We ran anisotropic Eliashberg theory in r²SCAN on TiTcSb (No. 139) and found that its r2SCAN superconducting critical temperature from the anisotropic Eliashberg equations is 3.0 K.

In experiments on ScVO4 (I41/amd), the density is 3600 kg/m³. When scheelite scandium vanadate is calculated with r2SCAN, the theoretical density is 4.25 g/cc, the energy relative to the most stable decomposition products is 24 meV/atom and the E_coh is 6.46 eV per atom.

We ran r2SCAN on BeGa2O4 (R-3) and found that its average volume per atom is 11.1 Å³/atom.

Experimentally, LuVO4 (I41/a) has a highest zone-centre phonon of 830 cm⁻¹ (Raman). When scheelite-type LuVO4 (I41/a) is calculated with PBEsol (remark: without LO-TO splitting), the ω_max(Γ) is 827 1/cm.

When MgPt2Si (No. 187) is calculated with r2SCAN, the average volume per atom is 16.8 Å³/atom.

We ran r2SCAN on YMgGa (No. 189) and found that its localized surface plasmon resonance quality factor −ε1/ε2 at 350 nm is 0.44, its reflectivity R(λ = 350 nm) is 53 %, its daylight transmittance at a film thickness of 10 nm is 18 % and its reflectance difference between polarizations at 350 nm is 10 points.

When KTl2F3 (No. 139) is calculated with r²SCAN+rVV10, the average volume per atom is 20.1 Å³/atom.

When Y3Ru4Zn7 (No. 71) is calculated with r2SCAN, the net magnetization is 0.00 μ_B/atom.